Calculated properties

compound	symmetry	system	method	remark	computed band gap [eV]	measured
trigonal Al3NP2	No. 156	-	TPSS	-	0.33	-
tetragonal YZr2Rh3	No. 123	-	rev-vdW-DF2	-	0.00	-
Hf2SnS2Se4	P3m1	-2% uniaxial strain along [11-20]	HSE06+D3(BJ)	-	0.71	-
monoclinic ordered Cu2Sn0.5Si0.5S3	No. 8	-3.6% isotropic strain within the (001) plane	DFT (PBEsol)	-	0.19	unstrained Cu2Sn0.5Si0.5S3 (alloy, Cc): band gap = 1.4 eV
monoclinic Nb4CN3	No. 10	-	HSE12	-	0.00	-
RuPt	Pmma	-	HSEsol	-	0.00	-
Mo2ReSSe5	Cm	-	rVV10	-	0.00	-
tetragonal Hf3MoN4	No. 139	-	DFT (PBEsol)	-	0.00	-
rhombohedral ordered HgS0.4Se0.6	No. 160	-	M08-HX	-	2.18	-
orthorhombic ordered Zr1.5Ti1.5Te2	No. 38	-	r²SCAN+rVV10	-	0.00	-
tetragonal BaMg2Ge2	No. 139	in the unit cell of BaMg2Au2	HSE03+SOC	-	0.00	-
rhombohedral ordered AlP0.5As0.25Sb0.25	No. 160	-	mTASK	-	1.28	-
hexagonal Ag5Sn	No. 189	+2% isotropic strain within the (0001) plane	optB86b-vdW	-	0.00	-
trigonal LiRhS2	No. 164	-	r²SCANh	-	1.77	-
AlN	Fm-3m	-0.5% biaxial strain in the (111) plane	r²SCANh	-	6.32	unstrained AlN (adamantine, P63mc): band gap = 6.2 eV (300 K)
tetragonal AlGe2Sb	No. 122	(001) in-plane biaxial strain of +1.6%, no out-of-plane cell relaxation	HISS	-	0.94	-
monoclinic Al3BP4	No. 8	-	hybrid DFT (HSE06)	-	1.60	-
hexagonal delafossite YCuO2	-	at a pressure of 10 GPa	DFT (r2SCAN)	-	3.01	YCuO2 (phase not stated) at ambient pressure: optical gap = 3.5 eV
monoclinic AuGaSeTe	No. 9	-	hybrid DFT (HSE06)	doubtful: it relaxed to a cell whose proportions differ from the given one's by over 8%	1.00	-
cubic ScNbCo4	No. 216	(110) in-plane biaxial strain of +2%, no out-of-plane cell relaxation	hybrid DFT (HSE06)	-	0.00	-
half-Heusler ZrRhSb	-	+1% isotropic strain within the (110) plane	DFT (LDA)	-	1.09	-
D022 VNi3	No. 139	-0.75% isotropic strain within the (001) plane	hybrid DFT (HSE06)	-	0.00	-
NbW2MoSi8	Cmmm	-	HISS	-	0.00	-
tetragonal Ti2SiPTe2	No. 115	in the unit cell of Hf2SiPTe2	r²SCAN-L	-	0.00	-
trigonal Sn3S2Te4	No. 156	in the unit cell of Zr3S2Te4	hybrid DFT (HSE06)	-	0.00	-
Pb3SSeTe	P3m1	-	hybrid DFT (HSE06)	-	1.02	-
rhombohedral YSc2AlN4	No. 166	(10-10) in-plane biaxial strain of +1.6%, no out-of-plane cell relaxation	hybrid DFT (HSE06)	-	1.22	-
orthorhombic Ag2AsS3	No. 44	-3% isotropic strain within the (100) plane	hybrid DFT (HSE06)	doubtful: it relaxed to a cell whose proportions differ from the given one's by over 8%	0.00	-
rhombohedral Y2TeH4	No. 166	-	DFT (LDA)	-	0.68	-
rhombohedral Mg2Zn3Al	No. 166	+1.6% isotropic strain within the (0001) plane	hybrid DFT (HSE06)	-	0.00	-
KNaNb2O6	R3m	-	hybrid DFT (HSE06)	-	3.71	-
tetragonal silver aluminium sulfide	No. 115	at a pressure of 0.5 GPa	hybrid DFT (HSE06)	-	2.72	AgAlS2 (chalcopyrite, I-42d) at ambient pressure: band gap = 3.13 eV